formula  symmetry  experiment  functional  remark  formation energy [eV per atom]
CoRhAl<sub>3</sub>  P3m1  -  r2SCAN  -  -0.6
RbO<sub>2</sub>  I4/mmm  RbO2 (tetragonal CaC2 type, I4/mmm): formation enthalpy -285 kJ/mol (298 K)  revPBE  doubtful: it includes the strain energy of another functional's geometry  -0.6
ordered Ga<sub>0.5</sub>Al<sub>0.5</sub>N  R-3m  -  LDA  -  -1.0
VNb<sub>2</sub>CN<sub>2</sub>  I4/mmm  -  RPBE  doubtful: it includes the strain energy of another functional's geometry  -0.7
B2AlPSb2  I-4m2  -  rSCAN  doubtful: it includes the strain energy of another functional's geometry  0.3
InSb  -  formation enthalpy -30.5 kJ/mol, or -0.158 eV/atom (298.15 K)  r2SCAN+rVV10  -  -0.2
CaMg<sub>2</sub>Bi<sub>2</sub>  P-3m1  -  PET-MAD-S 1.6 (machine-learned potential)  -  -0.7
Zn<sub>2</sub>AuGe  F-43m  -  r2SCAN  -  0.2
NaLi<sub>2</sub>F<sub>3</sub>  Immm  -  PBEsol  -  -2.8
ZrMoSi<sub>2</sub>  R-3m  -  PBEsol  -  -0.3
wurtzite SiGe  P63mc  -  SevenNet-l3i5 (machine-learned potential)  -  0.0
Cu3Au-type PdCu<sub>3</sub>  -  -  PET-OMAD-S (machine-learned potential)  -  -0.1
NaSnSi  P4/nmm  -  LDA  -  0.1
TaNb<sub>2</sub>N<sub>3</sub>  P-6m2  -  PET-MAD-S 1.6 (machine-learned potential)  -  -1.4
ZrVC<sub>2</sub>  P4/mmm  -  SevenNet-l3i5 (machine-learned potential)  -  -0.4
Si<sub>2</sub>P<sub>2</sub>O  Cmc2<sub>1</sub>  -  WC  doubtful: it includes the strain energy of another functional's geometry  -0.8
MgZn2S3  P3m1  -  r2SCAN+D3(BJ)  -  -1.3
InI  P6<sub>3</sub>/mmc  InI (orthorhombic, Cmcm): formation enthalpy -116 kJ/mol  LDA  -  -0.6
Ru<sub>2</sub>Al<sub>3</sub>  I4/mmm  -  PBE  -  -0.7
Cu<sub>3</sub>Au  Fm-3m  Cu3Au (phase not stated): formation enthalpy -6.84 kcal/mol (298.15 K)  PBE  -  0.0
Rb4BrF3  Pm-3m  -  PBE  -  -2.3
AlB<sub>2</sub>P<sub>2</sub>As  I-4m2  -  LDA  -  -0.2
Ag2AuGe  F-43m  -  PBEsol+D3(BJ)  doubtful: it includes the strain energy of another functional's geometry  0.0
ZrSiSe  P4/nmm  -  LDA  -  -1.2
ordered Ba<sub>0.25</sub>Sr<sub>0.75</sub>  Fm-3m  -  PBEsol  -  0.0
TiNbMoRh  F-43m  -  PBEsol  -  -0.4
NaAlSi  P4/nmm  -  PBE  doubtful: it includes the strain energy of another functional's geometry  -0.1
TiAg  P4/nmm  formation enthalpy -3.199 kJ/mol (powder, direct synthesis calorimetry)  PET-OMat-S (machine-learned potential)  -  0.0
inverse perovskite Sr<sub>3</sub>PbO  -  -  LAK  -  -1.6
NiRhAl<sub>2</sub>  P4/mmm  -  r2SCAN  -  -0.9
Ba<sub>3</sub>Zn<sub>2</sub>Cd  P-3m1  -  PET-OMAD-S (machine-learned potential)  -  -0.2
cubic Laves phase SrRh<sub>2</sub>  -  -  r2SCAN  -  -0.3